Simulation summary

Q: What does r²SCAN+D3(BJ) give for WZ indium monophosphide (applied [0001]–[1-100] shear of +1.5%)?
A: The harmonic mean of the directional hole effective masses is 0.204 m0.
In experiments on InP (P63mc), the hole mass is 0.25 m_e (nanostructure, in the basal plane, magneto-photoluminescence up to 29 T).

Q: What does r²SCAN+SOC give for trigonal WNb6TaC4 [P3m1] (+0.5% (0001) biaxial strain)?
A: The density of electronic states g(E) within roughly 0.4 eV on either side of the Fermi level is 0.380 states/eV per atom.

Task: estimate the MACE-MPA-0 (machine-learned potential) result for orthorhombic Ga2InScS6 [Imm2] (remark: without LO-TO splitting).
Answer: highest Γ-point phonon frequency 376 cm⁻¹

Task: estimate the GW (G₀W₀@HSE06) result for trigonal Al2MgGeO6 [P-3m1] (-0.8% (0001) biaxial strain).
Answer: theoretical VBM–CBM gap 3.54 eV